First-principles data

Calculations on a nickel-on-copper substitution (Ni_Cu) in La₂Rh₃CuAl₄ (P4̄m2) (1 in 4) with r2SCAN yield a unit-cell parameter a of 4.285 Å, a unit-cell parameter c of 10.23 Å, an average distance from the dopant site to its 4 nearest neighbors of 2.417 Å and a volume change per atom of -0.340 %. Calculations on an arsenic-on-selenium substitution (As_Se) (site 2 of 3) in ordered PtSe₁.₂Te₀.₈ (P1̄) (1 in 12) with rVV10 yield a unit-cell parameter a of 3.954 Å, a length of lattice vector b of 6.627 Å, a unit-cell parameter c of 14.56 Å, an average distance from the dopant site to its 3 nearest neighbors of 2.567 Å and a volume change per atom of -0.328 %. With PBEsol, we obtain for the (110) surface of ScTiCo2 (Fm-3m) (6.4 Å film) a nearest-neighbor distance averaged over all atoms of 2.503 Å, a distance between the top and bottom atomic planes of the slab of 4.663 Å and a smallest interatomic separation of 2.416 Å. Calculations on Ta₄GaB (P4/mcc) with PET-MAD-S 1.6 (machine-learned potential) yield a C44 of 100.4 GPa, a ν_H of 0.246, a longitudinal sound velocity v_l (polycrystalline) of 4.295 km s⁻¹, a polycrystalline transverse sound velocity of 2.492 km s⁻¹ and an elastic Debye temperature θ_D of 332.5 K. Calculations on a neutral Ta vacancy (next to 8 Ru, 4 Ta and 2 Ti) in TiTaRu2 (Cmmm) (24-atom cell) with HSE06 yield a density of states within about 0.4 eV of the Fermi energy of 0.240 states/eV per atom. With optB88-vdW, we obtain for an antimony-on-niobium substitution (Sb_Nb) in Ta₄NbCN₄ (P3m1) (1 in 4) a density of states within about 0.4 eV of the Fermi energy of 0.324 states/eV per atom. With r2SCAN, we obtain for a selenium-on-antimony substitution (Se_Sb) (site 2 of 3) in ordered InAs₀.₄Sb₀.₆ (Cm) (1 in 9) a unit-cell parameter a of 14.92 Å, a length of lattice vector b of 4.523 Å, a unit-cell parameter c of 11.02 Å, an average distance from the dopant site to its 4 nearest neighbors of 2.795 Å and a volume change per atom of -0.319 %. With r2SCAN, we obtain for layered LiRhO₂ (R3̄m) a unit-cell parameter a of 3.040 Å, a unit-cell parameter c of 14.09 Å, a density of 6.266 g/cm3, a nearest-neighbor distance averaged over all atoms of 2.087 Å and a smallest interatomic separation of 2.061 Å. When it is measured, a = 3.018, c = 14.2 Å (powder). Calculations on a freestanding sheet of HfTiSSe₃ with r2SCAN+D3(BJ)-ATM yield an electron affinity (EA) of 5.45 eV. With HLE17, we obtain for IrSiTe(001) surface (P2₁/c) (11.6 Å film) an electron work function of 5.55 eV. With PBEsol, we obtain for Cs₂PbCl₂Br₂(001) surface (I4/mmm) (8.9 Å film) a VBM depth below vacuum of 4.94 eV. With HSE06, we obtain for Ba₅Ca(010) surface (Amm2) (8.5 Å film) (remark: doubtful: the cells may differ in a second way, such as a distortion that only some of them made, so their differences needn't come from the stated change) a density of states within about 0.2 eV of the Fermi energy of 1.242 states/eV per atom.